Computed values

Task: estimate the GGA-PBEsol result for Cr3FeAl4 [P4/mmm] (remark: not the ground state).
Answer: mass density 5.096 g/cm³, mean nearest-neighbour distance 2.552 Å, cell parameter a 2.973 Å, c-axis length 11.79 Å and ⟨d_NN⟩ (Cr site, 14-fold coordination) 2.757 Å

Q: What does GGA-PBEsol give for AuZn5 [P-62m, hexagonal]?
A: The wavenumber of the lowest-lying optical phonon at the Brillouin zone centre (negative if imaginary) is 87.02 cm⁻¹.

Q: What does AM05 give for Ba2In3Sn [Cm, monoclinic] (on the lattice of Sr2In3Sn)?
A: The near-Fermi-level density of states (DOS, window half-width ≈ 0.2 eV) is 0.449 states/eV per atom.

Task: estimate the HSE result for WSi [P4/nmm, tetragonal].
Answer: wavenumber of the lowest-lying optical phonon at the Brillouin zone centre (negative if imaginary) 176.2 cm⁻¹

Q: What does B3LYP give for Mg2Zn2OTe3 [Cm, monoclinic]?
A: The calculated energy band gap is 1.09 eV.

Task: estimate the DFT-LDA result for CaPdSb2O6 [R3, rhombohedral] (remark: doubtful: it includes the strain energy of another functional's geometry).
Answer: formation energy from the elements -1.65 eV per atom

Task: estimate the SCAN result for PtPdZn [I4mm].
Answer: formation energy from the elements -0.45 eV per atom

Q: What does r²SCAN give for CsAsTe2 [R3m, rhombohedral]?
A: The electron band mass is 0.14 mₑ.

Q: What does GGA-PBEsol give for NbNi4Al5 [P4/mmm, tetragonal]?
A: The C33 is 216.0 GPa, the C44 is 125.7 GPa, the ν (Hill average) is 0.297, the longitudinal acoustic velocity (polycrystalline average) is 6.728 km s⁻¹, the transverse acoustic velocity v_T in polycrystalline form is 3.616 km s⁻¹ and the elastic Debye temperature θ_D is 516.3 K.

Task: estimate the HSE result for CdSe [R3m].
Answer: calculated energy band gap 1.51 eV
When CdSe (hexagonal (α)) is measured, the band gap is 1.7 eV (direct).

Task: estimate the Tersoff (force field) result for BeO [P42/mnm] (+4.5% uniaxial strain along [100]).
Answer: volume 8.2 A^3/atom
Measurements on unstrained BeO (P42/mnm) find a volume of 6.97 Å³/atom (diffraction).

Q: What does r²SCAN give for Ba3Hf2O7 [I4/mmm, tetragonal] (+0.75% biaxial strain in the (100) plane)?
A: The static k value is 31.7.